First-principles data

Compound & Symmetry & System & expt. & Functional & Remark & Result \\
\hline
Cd3Sn3S2Se4 & P-3m1 & - & - & ωB97X & - & average volume per atom 25.0 Å³ per atom \\
Ca3In2As4 & C2/m & - & - & PET-OMat-S (machine-learned potential) & - & E$_f$ -0.78 eV atom⁻¹ \\
VRb$_3$O$_4$ & P$\bar{4}$3m & - & - & HSE06+BSE & - & binding energy of the lowest zero-momentum exciton 1.511 eV; energy of the first bright exciton 2.643 eV \\
Al$_4$PNSb$_2$ & Amm2 & - & - & HSE & - & theoretical bandgap 0.00 eV \\
RhNi2Co3 & P4/mmm & - & - & LDA & - & total magnetic moment per atom 1.13 μB per atom \\
monoclinic CaGe$_2$O$_5$ & - & +2% biaxial strain in the (001) plane & - & r²SCAN & - & maximum first-shell Ca–neighbour separation r$_{max}$ 2.492 Å; strain along the (001) plane normal -1.249 % \\
SbInSe$_3$ & P2$_1$/m & - & SbInSe3 (α, orthorhombic): density = 6.11 g/cm³ (calculated from lattice parameters) & GGA-PBEsol & - & ρ$_{calc}$ 5.899 g cm⁻³; mean nearest-neighbor separation 2.728 Å; a-axis lattice constant 6.830 Å; unit cell dimension b 3.987 Å; c 9.789 Å; d$_{avg}$ (Se site to first-shell neighbours) 2.817 Å \\
Nb6IrSn & Pm-3 & - & - & HSE & without LO-TO splitting & highest-frequency Γ mode without LO–TO splitting 263 cm-1 \\
RuMoTi$_2$ & Fm$\bar{3}$m & - & - & GGA-PBEsol & - & bulk elastic modulus 209 GPa \\
PbTiBa$_2$O$_6$ & Fm$\bar{3}$m & - & - & r²SCAN & doubtful & m$_h$* (harmonic average over directions) 1.229 m₀ \\
NbCoNiAl & F-43m & - & - & optB86b-vdW & - & density of states within about 0.2 eV of the Fermi energy 1.006 states/eV per atom; mean Fermi speed 2.112 10⁵ m/s; electron spin polarization in an energy window around E$_F$ -22.86 %; highest spin moment of any atom 0.506 Bohr magnetons \\
BeZnTe2 & R3m & - & - & PBEsol+D3(BJ) & - & theoretical E$_g$^dir 2.149 eV \\
RbKHgTe & I-4m2 & - & - & r²SCAN & - & a-axis lattice constant 5.987 Å; c 8.469 Å; ρ$_{calc}$ 4.953 g cm⁻³; mean nearest-neighbor separation 3.667 Å; average distance from Te to its 8 nearest neighbors 3.667 Å \\
LaNa$_2$CsBr$_6$ & R3 & - & - & DD-RSH-CAM & - & theoretical bandgap 7.34 eV \\
ordered CdS$_{0.2}$Se$_{0.8}$ & I$\bar{4}$m2 & - & - & HSE & - & theoretical bandgap 1.58 eV \\
Zn$_2$SiO$_4$ & I$\bar{4}$2m & -0.5% uniaxial strain along [001] & - & GGA-PBEsol & - & elastic strain energy 0.069 meV per atom; uniaxial stress (+ tensile, − compressive) -0.219 GPa \\
Zn$_4$BeMgSe$_6$ & P3m1 & - & - & GGA-PBEsol & - & elastic-constant Debye temperature T$_D$ 279.2 K \\
SrSF6 & C2 & on the lattice of BaSF6 & - & HSE06+BSE & - & binding energy of the lowest zero-momentum exciton 2.660 eV; energy of the first bright exciton 3.921 eV; refractive index n at 589 nm with electron-hole interaction 1.625 \\
Ga$_2$In$_2$N$_3$As & Pmm2 & - & - & r²SCAN & - & maximum first-shell N–neighbour separation r$_{max}$ 2.186 Å \\
NiCuBa$_2$O$_4$ & C2/m & - & - & GGA-PBEsol & - & average volume per atom 15.5 Å³ per atom \\
ordered Cd$_2$Sn$_{0.5}$Ge$_{0.5}$O$_4$ & C2/m & +1% biaxial strain in the (010) plane & - & MACE-MPA-0 (machine-learned potential) & - & elastic strain energy 1.645 meV per atom; avg. in-plane stress (+ = tension) 1.897 GPa \\
BiIn$_2$LaTe$_4$ & P2/m & - & - & r²SCAN & - & average distance from Te to its 6 nearest neighbors 3.302 Å \\
InCa$_2$KCl$_6$ & R3 & - & - & LDA & - & E$_f$ -2.21 eV atom⁻¹ \\
LaYMn2Co2P4 & C222 & - & - & PBEsol+SOC & - & density of states within about 0.2 eV of the Fermi energy 0.461 states/eV per atom \\
Cu$_2$AgPS$_4$ & Pmn2$_1$ & +1.6% uniaxial strain along [010] & Cu2AgPS4 (Pmn21): a = 7.632, b = 6.292, c = 6.176 Å (single crystal, 293 K, single-crystal X-ray diffraction, on the paper's own axes) & r²SCAN & - & a-axis lattice constant 7.578 Å; unit cell dimension b 6.368 Å; c 6.160 Å; ρ$_{calc}$ 4.404 g cm⁻³; mean nearest-neighbor separation 2.186 Å; shortest center-to-vertex distance in the Cu coordination polyhedron 2.283 Å \\
ZnCd$_2$CaS$_4$ & R3m & - & - & LDA & - & m$_e$* 0.15 m₀ \\
Ca$_4$AsBiO & I4mm & - & - & GGA-PBEsol & - & m$_h$* (harmonic average over directions) 0.256 m₀; polycrystalline shear modulus in the Voigt-Reuss-Hill approximation 35.63 GPa; E$_{VRH}$ 86.63 GPa; elastic tensor component C$_{11}$ 108.5 GPa; elastic tensor component C$_{12}$ 29.09 GPa \\
ordered Sr$_{0.75}$Ca$_{0.25}$RhSn & I4mm & - & - & r²SCAN & - & E$_f$ -0.69 eV atom⁻¹ \\
MgCsH$_2$F & P4/mmm & - & - & PET-MAD-S 1.6+D3(BJ) (machine-learned potential) & without LO-TO splitting & highest-frequency Γ mode without LO–TO splitting 868 cm-1 \\
GaPt$_2$Zr$_2$Sb & I$\bar{4}$2d & - & - & r²SCAN & - & average volume per atom 20.7 Å³ per atom \\
MoTaSi & P$\bar{6}$2m & - & - & MS2 & - & E$_f$ -0.46 eV atom⁻¹ \\
Mg3STe2 & Imm2 & - & - & GGA-PBEsol & - & transverse elastic wave velocity in the polycrystal 1.986 km s⁻¹; elastic-constant Debye temperature T$_D$ 215.9 K \\